DFT results

MgZnCo2F10 in C2 | PBE0 | calculated band gap: 4.28 eV
Fe3Ag in Pm-3m | PET-OMat-S (machine-learned potential) | lowest optical phonon at the zone centre (negative if imaginary): 123.1 cm⁻¹
Ti5Al2C3 MAX phase, under biaxial strain of +3% in the (0001) plane | r²SCAN | density of states within about 0.2 eV of the Fermi level: 0.277 states/eV per atom
IrO2 in P42/mnm, under uniaxial strain of +1% in the [001] direction | SCAN | volume: 10.6 Å³/atom; vs experiment: unstrained IrO2 (P42/mnm): volume = 10.68 Å³/atom (diffraction)
LaBMnO5 in P31 | r²SCAN | largest spin moment on one atom: 2.770 μB
TaWMo2Se8 in Pmm2, under biaxial strain of +2.25% in the (010) plane | r2SCAN+D3(BJ) | lattice constant a: 3.417 Å | lattice constant b: 12.81 Å | lattice constant c: 5.920 Å | density: 7.615 g/cm³ | mean distance to the nearest neighbour: 2.553 Å | shortest distance from W to its first shell of neighbours: 2.547 Å
GeSSe, 2D sheet, biaxial in-plane strain ε = -1.6% | HSE (remark: doubtful: the step to a band edge, which was taken from another method's bands, may not hold here) | calculated smallest direct gap: 1.428 eV
Na2PdC2 in P-3m1 | DFT-LDA | lowest optical phonon at the zone centre (negative if imaginary): 94.07 cm⁻¹
AuCu5Sn4Bi2 in Cm | GGA-PBEsol | volume: 19.9 Å³/atom
GaB2N3 in C2/m | r2SCAN+rVV10 | energy of formation: -0.82 eV/atom
CsSnCl2Br in P4/mmm | r²SCAN | lattice constant a: 5.569 Å | lattice constant c: 5.860 Å | density: 3.677 g/cm³ | mean distance to the nearest neighbour: 3.044 Å | shortest distance from Br to its first shell of neighbours: 2.930 Å | longest distance from Br to its first shell of neighbours: 2.930 Å
GeSi13 in Cm | GFN1-xTB (tight binding) | calculated smallest direct gap: 0.656 eV
InVC2 in R3m | GGA-PBEsol (remark: doubtful) | hole mass (harmonic mean over directions): 0.745 m_e
bcc In | GGA-PBE | density: 6.876 g/cm³ | mean distance to the nearest neighbour: 3.303 Å | lattice constant a: 3.814 Å | mean distance from the In site to its 8 nearest neighbours: 3.303 Å; vs experiment: In (tetragonal, I4/mmm): density = 7.29 g/cm³ (calculated from X-ray cell)
PbSn5O6 in P4mm, +3% biaxial strain in the (001) plane, other dimensions held | rev-vdW-DF2 | energy relative to the unstrained cell: 15.03 meV/atom | mean in-plane stress, positive in tension: 4.347 GPa
In2MoO6 in P42/mnm | WC | volume: 12.3 Å³/atom
Ni4GeSn in P-6m2 | r2SCAN+rVV10 | density of states within about 0.2 eV of the Fermi level: 0.594 states/eV per atom
VSnS4 in P3m1, -2.25% biaxial strain in the (0001) plane, other dimensions held | r²SCAN | net moment: 0.17 μB/atom
HfZr3Si4 in Pmmm | r²SCAN | energy of formation: -0.54 eV/atom
ZnSiSb2 in R3m | revTPSS | density of states within about 0.2 eV of the Fermi level: 0.218 states/eV per atom | mean Fermi velocity: 4.651 10⁵ m/s
CuReS2Se2 in P3m1 | DFT-LDA (remark: doubtful: it includes the strain energy of another functional's geometry) | energy of formation: -0.06 eV/atom
Al5NP4 in Imm2 | PET-OMAD-S (machine-learned potential) | shear modulus (Hill average): 49.41 GPa | Young's modulus (Hill average): 126.0 GPa
tetragonal AgInS2 | GGA-PBEsol | volume: 23.8 Å³/atom; vs experiment: volume = 24.16 Å³/atom (diffraction)
ZrO2 in P42/nmc, +2% uniaxial strain along [110] | GGA-PBEsol | lowest optical phonon at the zone centre (negative if imaginary): 93.12 cm⁻¹ | mean electronic relative permittivity: 5.608 | long-wavelength refractive index (mean over directions): 2.368; vs experiment: ZrO2 (tetragonal, P42/nmc): refractive index = 2.05 (film, visible region, approximate); unstrained ZrO2 (tetragonal, P42/nmc): electronic permittivity = 4.9 (orientation average)
BiSbTe3 in R3m | CHGNet 0.3.0+D3(BJ) (machine-learned potential) | lowest optical phonon at the zone centre (negative if imaginary): 22.50 cm⁻¹
NaSbSeTe, sheet | GGA-PBEsol | energy of formation: -0.49 eV/atom
Li2TaNbO6 in R3, under uniaxial strain of +3.6% in the [0001] direction | GGA-PBEsol | mean electron mass: 1.28 m_e
Li2CoRhO4 in C2/m | PET-OMat-S (machine-learned potential) | bulk modulus: 126 GPa
L12 Fe3Ga | GGA-PBEsol | lattice constant a: 3.618 Å | density: 8.319 g/cm³ | mean distance to the nearest neighbour: 2.558 Å; vs experiment: a = 3.679 Å (diffraction)
Ba2HfO4 in I4/mmm | optB88-vdW | elastic constant C33: 194.3 GPa | elastic constant C44: 45.86 GPa
Hf3Si3N8 in Imm2, at 16 GPa | r²SCAN | volume: 10.4 Å³/atom
Mo3ReS8 in P-6m2, at 2 GPa | PBE+D3(BJ) | calculated band gap: 0.00 eV